DFT results

In₃Al₂Sb₃P₂ (C2/m)
functional: DFT-PBEsol
remark: doubtful
average DOS within approximately ±0.2 eV of the Fermi level: 0.351 states/eV per atom

RuNiGe₂Si₂ (R3̄m)
functional: SevenNet-l3i5 (machine-learned potential)
lowest q = 0 optical phonon frequency ν_opt (minus sign if imaginary): 62.10 cm^-1

Mo₂WIn₃O₁₂ (C2/m)
functional: SevenNet-l3i5 (machine-learned potential)
atomic volume: 12.7 Å^3/atom

Sr₂NiPt₃Si₄ (P4̄m2)
functional: PET-OMat-S (machine-learned potential)
arithmetic mean of the Voigt and Reuss shear moduli: 35.15 GPa
Hill-averaged Young's modulus: 95.35 GPa
elastic constant C11: 163.5 GPa
elastic constant C12: 65.40 GPa
elastic constant C13: 98.07 GPa
elastic constant C33: 148.4 GPa

Ag₃BiSe₄ (I4̄2m), (001) in-plane biaxial strain of -1.2%
functional: DFT-PBEsol
average DOS within approximately ±0.2 eV of the Fermi level: 0.571 states/eV per atom
total energy per atom referenced to zero strain: 0.722 meV per atom
average in-plane stress (tensile positive): -0.333 GPa

TiSi₂O₆ (C2), under +5.4% shear between [001] and [010]
functional: DFT-HSE06
calculated E_gap: 6.07 eV

ZrMo7 (P4/mmm)
functional: PET-MAD-S 1.6 (machine-learned potential)
atomic volume: 16.3 Å^3/atom

In2Al4As3P3 (P3m1)
functional: PET-OMAD-S+D3(BJ) (machine-learned potential)
atomic volume: 22.6 Å^3/atom

MgNa₂SnS₄ (I4̄)
functional: PET-OMat-S (machine-learned potential)
remark: doubtful: it relaxed to a cell whose proportions differ from the given one's by over 8%
lowest q = 0 optical phonon frequency ν_opt (minus sign if imaginary): 85.34 cm^-1

TaMo₂W₃Al₂ (C2), (001) in-plane biaxial strain of -1.5%
functional: PET-OMat-S (machine-learned potential)
atomic volume: 15.5 Å^3/atom

C4H10N4O2 (P21/c), +3.6% shear strain between [010] and [001]
functional: SCAN0
calculated E_gap: 6.79 eV

CsRb₂ReO₄ (I4̄)
functional: DFT-r2SCAN
hole effective mass (harmonic mean over directions): 3.998 m_0

Ti₃WSe₃Te₅ (P3m1)
functional: r²SCAN+rVV10
formation enthalpy: -0.71 eV/atom

C₂₂H₁₈O₂ (P1̄), under 2 GPa pressure
functional: DD-r²SCANH
calculated E_g (direct): 4.262 eV

TiVWCo9 (R3m), -2.4% biaxial strain in the (11-20) plane
functional: DFT-r2SCAN
atomic volume: 10.6 Å^3/atom

C₃H₆N₈O (P2₁/c), under 4 GPa pressure
functional: r²SCAN+D3(BJ)
cell parameter a: 7.876 angstrom
lattice parameter b: 6.986 angstrom
length of lattice vector c: 11.35 angstrom
mass density: 1.945 g/cm^3
mean NN distance: 1.189 angstrom
smallest first-neighbour distance of nitrogen: 1.018 angstrom
measured: C3H6N8O (P21/c): a = 8.538 Å (single crystal, 115.75 K, single-crystal X-ray diffraction, on the paper's own axes)